As measured, FeSb2 (Pnnm) has a volume of 20.94 Å³/atom (diffraction). Within SevenNet-l3i5 (machine-learned potential), iron diantimonide (Pnnm) is found to have a volume of 20 Å^3/atom.